{"compound": "SrHfO3", "space_group": "Cmcm", "experiment": "SrHfO3 (cubic perovskite, Pm-3m): band gap = 6.1 eV", "method": "PBEsol+U", "computed maximum gap around the Fermi energy [eV]": 3.940, "computed energy gap between occupied and unoccupied states [eV]": 3.940}
{"compound": "BC8 Si", "experiment": "band gap = 0.03 eV (far-infrared transmission)", "method": "HSE06 hybrid DFT", "computed maximum gap around the Fermi energy [eV]": 0.260, "computed energy gap between occupied and unoccupied states [eV]": 0.260}
{"compound": "GeSi7", "space_group": "I-42m", "method": "rVV10", "computed maximum gap around the Fermi energy [eV]": 0.538, "computed energy gap between occupied and unoccupied states [eV]": 0.538}
{"compound": "Ga2TeSe", "space_group": "P-6m2", "system": "neutral V_Te center, 32-site supercell", "experiment": "GaTe0.5Se0.5 (alloy, monoclinic, C2/m): band gap = 1.8 eV (nanostructure, photoluminescence)", "method": "HSE06+D3(BJ)", "computed maximum gap around the Fermi energy [eV]": 0.558, "computed energy gap between occupied and unoccupied states [eV]": 0.558}
{"compound": "Zn3S2Te", "space_group": "R3m", "method": "PBE0-1/3", "computed maximum gap around the Fermi energy [eV]": 2.572, "computed energy gap between occupied and unoccupied states [eV]": 2.572}
{"compound": "Si7CGe6", "space_group": "R3", "system": "neutral F_i center, 28-site supercell", "method": "DFT (PBEsol)", "remark": "doubtful", "computed maximum gap around the Fermi energy [eV]": 0.427}
{"compound": "Ag2GeS3", "space_group": "Cmc21", "experiment": "band gap = 1.98 eV (optical absorption edge)", "method": "DD-RSH-CAM", "computed maximum gap around the Fermi energy [eV]": 2.092, "computed energy gap between occupied and unoccupied states [eV]": 2.092}
{"compound": "BaNbO3", "space_group": "P63/mmc", "system": "V substituting for Nb, 1 in 8", "method": "M08-SO", "remark": "doubtful: the moment doesn't fit the electron count, so bands are partly filled on this k-mesh", "computed maximum gap around the Fermi energy [eV]": 1.719, "computed energy gap between occupied and unoccupied states [eV]": 0.000, "net spin magnetic moment per cell [Bohr magnetons]": 2.5, "max. atomic spin moment ms [Bohr magnetons]": 2.472}